Q: What does HSE06 hybrid DFT give for Li<sub>4</sub>IrO<sub>4</sub> in C2/m?
A: The calculated least direct gap is 2.28 eV.

Task: estimate the r²SCAN+rVV10 result for MoPNSe<sub>3</sub> in Amm2.
Answer: magnetic moment 0.00 μB per atom

Task: estimate the HSE06 hybrid DFT result for CuScS<sub>2</sub> in P3m1.
Answer: volume 18.4 Å³ per atom
When CuScS2 (P3m1) is measured, the volume is 18.40 Å³/atom (diffraction).

Task: estimate the r²SCAN+rVV10 result for Al<sub>2</sub>GeSb<sub>2</sub> in P-42m.
Answer: formation energy -0.16 eV per atom